Calculated properties

## NbMoN2 [P-3m1], +2% biaxial strain in the (0001) plane
DFT-r2SCAN results
DOS within ~0.2 eV of EF: 0.411 states/eV per atom
mean Fermi velocity ⟨vF⟩: 5.678 10⁵ m/s
total energy per atom referenced to zero strain: 16.31 meV atom⁻¹
average in-plane stress (σxx + σyy)/2 (tensile > 0): 12.25 GPa

## CuAlTe₂ [P3m1, #156]
DFT-PBEsol results
formation energy: -0.2 eV per atom

## Li3SbNi2O6 [C2/m], C2/m order with 67% unlike pairs
MACE-MPA-0 (machine-learned potential) results
mean atomic volume: 10 A^3/atom
measured: Li3SbNi2O6 (C2/m): volume 9.40 Å³/atom (298 K, diffraction)

## MoC [P3m1]
DFT (LDA) results
mean atomic volume: 11 A^3/atom

## MgIn₂GeO₆ [P6̄m2, #187], at 16 GPa
DFT-PBE results
remark: doubtful
unit-cell parameter a: 3.377 Å

## NaAlTe₂ [I4/mcm, #140], +3% uniaxial strain along [100]
SCAN results
remark: doubtful
hole conductivity effective mass (directional harmonic mean): 0.715 m_e

## CaF₂ [Fm3̄m, #225], +2.25% shear strain between [001] and [110]
DFT-r2SCAN results
ε(0): 7
measured: unstrained CaF2 (fluorite, Fm-3m): static permittivity 6.8 (298 K, colourless)

## Cu₂ZnSiO₄ [P3̄m1, #164]
DFT-PBE results
remark: doubtful: it includes the strain energy of another functional's geometry
formation energy: -0.9 eV per atom

## MoSSe [P6̄m2, #187], -0.8% biaxial strain in the (0001) plane
PBE+D3(BJ) results
strain along the (0001) plane normal: 0.300 %

## stannite-type Cu₂ZnGeTe₄, +3% uniaxial strain along [001]
DFT-r2SCAN results
mean atomic volume: 27 A^3/atom

## CrPCl [P3m1, #156], on the lattice of CrAsCl
rev-vdW-DF2 results
mean nearest-neighbour distance: 2.333 Å
⟨dNN⟩ (P site, 3-fold coordination): 2.242 Å

## CuPt-ordered GaAs₀.₅Sb₀.₅ [R3m, #160]
PET-MAD-S 1.6 (machine-learned potential) results
mean atomic volume: 26 A^3/atom

## Rb2AgCrF6 [Fm-3m]
DFT-r2SCAN results
maximum atom-resolved spin moment: 2.880 μ_B

## rhombohedral Sb₂Se₃
PBEsol+D3(BJ) results
computed energy gap: 0.0 eV
measured: Sb2Se3 (phase not stated): band gap 1.2 eV (direct, approximate)

## CrO₃ [Ama2, #40], +0.75% uniaxial strain along [001]
PBE+D3(BJ) results
total energy per atom referenced to zero strain: -0.028 meV atom⁻¹
applied uniaxial stress (σ > 0 for tension): 0.139 GPa

## Mg2MnMoO6 [P21/c]
PBE+U results
mean atomic volume: 11 A^3/atom

## ordered W₀.₅Mo₀.₅S₃ [P4/mmm, #123]
PET-MAD-S 1.6 (machine-learned potential) results
shear modulus (VRH average): 33.16 GPa
Hill-averaged Young's modulus: 90.38 GPa
C11: 152.2 GPa
C12: 124.5 GPa
C13: 49.19 GPa
C33: 237.9 GPa

## LiF [Fm-3m], +1.6% uniaxial strain along [001], other dimensions held
DFT (LDA) results
remark: without LO-TO splitting
highest Γ-point phonon frequency: 353 1/cm
measured: unstrained LiF (Fm-3m): highest zone-centre phonon 305.2 cm⁻¹

## L12 LuAl₃, on the lattice of LuGa3
PBE+D3(BJ) results
remark: doubtful
DOS within ~0.2 eV of EF: 0.355 states/eV per atom

## Cs4TiGeCl12 [R-3m]
PET-OMat-S (machine-learned potential) results
B0: 9 GPa

## ordered Si₀.₅Ge₀.₃₇₅Sn₀.₁₂₅ [R3m, #160]
DFT-PBE results
unit-cell parameter a: 4.043 Å
unit cell dimension c: 39.63 Å
crystal density: 3.987 g/cc
mean nearest-neighbour distance: 2.426 Å

## SrMgNi₄O₈ [I4̄m2, #119], spins alternating (110) planes
DFT-PBEsol results
magnetization M: 0.0 μB/atom

## GeSi₂O₆ [C222, #21], +2% uniaxial strain along [100], other dimensions held
PET-OMat-S+D3(BJ) (machine-learned potential) results
total energy per atom referenced to zero strain: 3.451 meV atom⁻¹
applied uniaxial stress (σ > 0 for tension): 3.728 GPa

## Cs₂CdSeSO₆ [R3̄m, #166], R-3m order with 100% unlike pairs
DFT-r2SCAN results
mean atomic volume: 18 A^3/atom